{"formula": "SrTa₂O₄", "sg": "Pbcm, orthorhombic", "xc": "DFT-HSE06", "cell volume per atom [Å³ per atom]": 13.2}
{"formula": "Bi₁₃O₂₀", "sg": "I23, cubic", "xc": "DFT-HSE06", "cell volume per atom [Å³ per atom]": 16.8, "lab value": "volume = 16.32 Å³/atom (diffraction)"}
{"formula": "HfTaC₂", "sg": "P4/mmm, tetragonal", "xc": "DFT-r2SCAN", "cell volume per atom [Å³ per atom]": 11.7}
{"formula": "Co₃Rh₂Pd₄", "sg": "Cm, monoclinic", "xc": "DFT-r2SCAN", "cell volume per atom [Å³ per atom]": 13.6}
{"formula": "Hg₂TiTeS", "sg": "P3̄m1, trigonal", "xc": "DFT-r2SCAN", "cell volume per atom [Å³ per atom]": 26.2}
{"formula": "Mg₃CdS₄", "sg": "Cmmm, orthorhombic", "xc": "r²SCAN+rVV10", "cell volume per atom [Å³ per atom]": 18.2}
{"formula": "Ba₂CaH₆", "sg": "Fm3̄m, cubic", "xc": "DFT-r2SCAN", "cell volume per atom [Å³ per atom]": 17.1}
{"formula": "WB₂", "sg": "R3̄m, rhombohedral", "xc": "DFT-r2SCAN", "cell volume per atom [Å³ per atom]": 9.1, "lab value": "WB2 (P6/mmm): volume = 8.03 Å³/atom (diffraction)"}
{"formula": "Zr₃InC₂Sb", "sg": "R3m, rhombohedral", "xc": "DFT-PBEsol", "cell volume per atom [Å³ per atom]": 17.3}
{"formula": "Mn₆Fe₁₆Ge₇", "sg": "Fm3̄m, cubic", "xc": "DFT-r2SCAN", "cell volume per atom [Å³ per atom]": 13.6}
{"formula": "Sm₂MnAlO₆", "sg": "P2₁/c, monoclinic", "xc": "r²SCAN+U", "cell volume per atom [Å³ per atom]": 11.1}
{"formula": "KBa₇MgAl₁₂SbO₂₄", "sg": "R3m, rhombohedral", "xc": "r²SCANh", "cell volume per atom [Å³ per atom]": 19.4}